{"compound": "LiRuF₄", "space_group": "Cmmm", "method": "r2SCAN+rVV10", "volume [Å³ per atom]": 11}
{"compound": "LiY₂C", "space_group": "P-3m1", "method": "r2SCAN", "computed band gap [eV]": 0.0}
{"compound": "vanadium(II) oxide (VO)", "space_group": "P-62m", "method": "HSE06", "computed band gap [eV]": 1.5}
{"compound": "Li₂Cr₂Si₂O₁₁", "space_group": "P1", "method": "HSE06", "computed band gap [eV]": 4.1}
{"compound": "K₆Si₂O₇", "space_group": "P2₁/c", "method": "r2SCAN+rVV10", "energy of formation [eV per atom]": -2.4}
{"compound": "RbCa2InBr6", "space_group": "Amm2", "method": "an optimally tuned hybrid with spin-orbit coupling", "computed band gap [eV]": 5.5}
{"compound": "Cs3AuS2", "space_group": "R-3c", "method": "HSE06", "computed band gap [eV]": 3.1}
{"compound": "TlTaWO6", "space_group": "Ima2", "method": "HSE06", "energy of formation [eV per atom]": -2.3}
{"compound": "LuTa3B8", "space_group": "P6/mmm", "method": "r2SCAN", "density [g/cm³]": 11.72, "cohesive energy [eV/atom]": 7.26, "states at Fermi level [per eV per atom]": 0.20}
{"compound": "LiSnF₃", "space_group": "R3m", "system": "compare: mixture", "method": "PBEsol", "volume in PBEsol [Å³ per atom]": 13.24, "formation energy in PBEsol [eV per atom]": -2.516}
{"compound": "Cs₂NbSeCl₅", "space_group": "I4mm", "method": "HSE06", "volume [Å³ per atom]": 34}
{"compound": "CaHf(BO₃)₂", "space_group": "P6₃/m", "method": "r2SCAN", "density [g/cm³]": 4.90, "energy above competing phases [meV/atom]": 17, "cohesive energy [eV/atom]": 6.97}
{"compound": "SrZr(BO3)2", "space_group": "R-3", "method": "r2SCAN+rVV10", "energy of formation [eV per atom]": -3.2}
{"compound": "Ba₂PmNbO₆", "space_group": "I4/m", "method": "r2SCAN", "remark": "4f moments left out", "net moment [μB per atom]": 0.0}
{"compound": "LiSbS₂", "space_group": "R-3m", "method": "r2SCAN", "density [g/cm³]": 3.92, "energy above competing phases [meV/atom]": 60, "cohesive energy [eV/atom]": 3.23}
{"compound": "double perovskite LiSr₂OsO₆", "method": "r2SCAN", "density [g/cm³]": 6.45, "energy above competing phases [meV/atom]": -46, "cohesive energy [eV/atom]": 5.27, "states at Fermi level [per eV per atom]": 0.37}
{"compound": "solid hydrogen peroxide (H₂O₂)", "space_group": "P4₁2₁2", "method": "r2SCAN", "volume [Å³ per atom]": 8, "experimental value": "volume 8.24 Å³/atom (diffraction)"}
{"compound": "Li2RaSnS4", "space_group": "I-42m", "method": "r2SCAN", "density [g/cm³]": 4.04, "energy above competing phases [meV/atom]": -26, "cohesive energy [eV/atom]": 3.88}
{"compound": "MoMnB₂", "space_group": "I4₁md", "system": "spin-restricted", "method": "r2SCAN", "volume [Å³ per atom]": 9}
{"compound": "Ca₄NiO₅", "space_group": "P2₁/m", "method": "r2SCAN+U", "remark": "the magnetic order is undecided", "largest atomic moment [μB]": 1.71, "magnetisation [T]": 0.18, "lead of parallel spins over the best other order [meV per magnetic atom]": 0.0}
{"compound": "LiMo2O4", "space_group": "P-1", "method": "r2SCAN+U", "net moment [μB per atom]": 0.0}
{"compound": "MgBe₂H₆", "space_group": "Ibam", "system": "compare: mixture", "method": "LDA against the same mixture", "energy in LDA above the mixture of its competing phases [meV per atom]": 28}
{"compound": "CaMnSi", "space_group": "P4/nmm", "method": "PBE", "net moment [μB per atom]": 0.0}
{"compound": "Ni₂SnP", "space_group": "Pnma", "method": "r2SCAN", "density [g/cm³]": 7.65, "cohesive energy [eV/atom]": 4.38, "states at Fermi level [per eV per atom]": 0.30}